First-principles data

Formula; Space group; System; Theory; Atomic volume [Å³ per atom]; measured
ScCuCoGa; F-43m; -; PBEsol; 13; -
TaNiSi; #216; -1% biaxial strain in the (001) plane; TM; 15; -
Ag4BC; P4/mmm; -; PET-OMat-S (machine-learned potential); 15; -
Li2ClBr; P-4m2; at 0.5 GPa; BLYP+D3; 21; -
SrAgCuSi2; #22; -; PBEsol; 18; -
MnMgC2O6; #148; -; HSE06; 10; -
BaSb2Al2O7; #155; +2.4% uniaxial strain along [11-20]; r2SCAN; 17; -
MgCd4SeTe4; #44; -; HISS; 33; -
MgAg2SiS4; I-42m; -; r2SCAN; 22; -
SrLaRh2N2; #115; -; HSE06; 18; -
Sr3BeN2O; P4/mmm; -; PBEsol; 17; -
Sn3Ge3Se3STe2; #8; -; PET-OMAD-S (machine-learned potential); 25; -
TlIrTe2; #164; -; optB88-vdW; 29; -
Zn2InN; #194; -; PBEsol; 15; -
CaScSeS; R3m; -; TM; 21; -
titanite (calcium titanosilicate); #15; -; r2SCAN; 12; volume = 11.43 Å³/atom (diffraction)
CuGeP2; #122; +2% biaxial strain in the (001) plane; LDA; 18; -
Sn5S2Te3; Cm; +1% biaxial strain in the (001) plane; PBEsol; 28; -
NaCaHgSb; #216; -; PBEsol+D3; 26; -
CaMg3O2S2; #5; -; PBEsol; 16; -
Zr2C (dizirconium carbide); #162; -; r2SCAN; 17; -
Ca2AsCl; #123; -; PBEsol; 25; -
CaBi; #194; -0.8% biaxial strain in the (0001) plane; LDA; 32; -
Li3Hf2ZrSe6; #162; -; PBEsol; 19; -